First-principles data

1. K2MnAs2 (Ibam, No. 72): DFT-r2SCAN shear modulus 8 GPa, Young modulus 22 GPa
2. Mn2Co21B6 (Fm-3m, No. 225): DFT-r2SCAN shear modulus 89 GPa, Young modulus 232 GPa
3. NdCuAg (C2/m, No. 12): DFT-r2SCAN shear modulus 22 GPa, Young modulus 61 GPa
4. Sc4SbTe3 (I4/mmm, No. 139): r²SCAN+rVV10 shear modulus 37 GPa, Young modulus 94 GPa
5. ullmannite-type PdSbS: r²SCAN+rVV10 shear modulus 38 GPa, Young modulus 102 GPa
6. SrSc4Pd5 (P4/mmm, No. 123): DFT-r2SCAN shear modulus 37 GPa, Young modulus 97 GPa
7. Na5YO4 (Pbca, No. 61): r²SCAN+rVV10 shear modulus 26 GPa, Young modulus 66 GPa
8. Cu6Ge (R-3, No. 148): DFT-r2SCAN shear modulus 51 GPa, Young modulus 139 GPa
9. Y8TcSi7O28 (P1, No. 1): DFT-r2SCAN shear modulus 58 GPa, Young modulus 153 GPa
10. Ti8Nb2CrSb5 (I422, No. 97): DFT-r2SCAN shear modulus 63 GPa, Young modulus 162 GPa
11. MgZnNiMnTi4O12 (P1, No. 1): r²SCAN+U shear modulus 80 GPa, Young modulus 209 GPa
12. Be5Te3Se2 (I-4m2): DFT-r2SCAN shear modulus 47 GPa, Young modulus 114 GPa
13. Sb2S3 (R-3m, No. 166): r²SCAN+D4 shear modulus 21 GPa, Young modulus 52 GPa
14. Pt3Sn2 (Cmcm, No. 63): DFT-r2SCAN shear modulus 41 GPa, Young modulus 113 GPa
15. AlB2-type TaB2 (P6/mmm, No. 191): r²SCAN+rVV10 shear modulus 214 GPa, Young modulus 526 GPa [experimental value: shear modulus 228 GPa (powder), Young's modulus 550 GPa]
16. Cd31TiSe32 (Pm-3m, No. 221): DFT-r2SCAN shear modulus 33 GPa, Young modulus 85 GPa
17. PbSn2As2 (R-3m, No. 166): r²SCAN+rVV10 shear modulus 30 GPa, Young modulus 75 GPa
18. TiRhCu2 (I4/mmm, No. 139): r²SCAN+rVV10 shear modulus 65 GPa, Young modulus 175 GPa
19. TaTe5 (Cmcm, No. 63): r²SCAN+rVV10 shear modulus 12 GPa, Young modulus 31 GPa
20. Sc10Ge3Te3 (P-62m, No. 189): r²SCAN+rVV10 shear modulus 52 GPa, Young modulus 130 GPa
21. Mg3SbN (Pm-3m, No. 221): DFT-r2SCAN shear modulus 68 GPa, Young modulus 162 GPa
22. PuAl2Ge (P4/mmm, No. 123): DFT-r2SCAN shear modulus 65 GPa, Young modulus 154 GPa
23. La2H4Se (P-3m1, No. 164): DFT-r2SCAN shear modulus 35 GPa, Young modulus 89 GPa
24. RbNi2F6 (Fd-3m, No. 227): DFT-r2SCAN shear modulus 33 GPa, Young modulus 86 GPa
25. TaVC2 (R-3m, No. 166): DFT-r2SCAN shear modulus 223 GPa, Young modulus 533 GPa
26. Co(H2PO2)Cl·H2O (Pbca, No. 61): r²SCAN+rVV10 shear modulus 11 GPa, Young modulus 29 GPa
27. Sc4Se3S2 (C2/m, No. 12): DFT-r2SCAN shear modulus 45 GPa, Young modulus 109 GPa
28. Rb2Te3O7 (P-1, No. 2): DFT-r2SCAN shear modulus 11 GPa, Young modulus 27 GPa
29. Nd4MgIr (F-43m): DFT-PBEsol shear modulus 25 GPa, Young modulus 65 GPa
30. CaHoCd4 (Immm, No. 71): DFT-r2SCAN shear modulus 30 GPa, Young modulus 76 GPa
31. AgCuZnSnTe4 (I-4, No. 82): DFT-r2SCAN shear modulus 20 GPa, Young modulus 52 GPa
32. MgZn2Se3 (Imm2, No. 44): r²SCAN+rVV10 shear modulus 24 GPa, Young modulus 64 GPa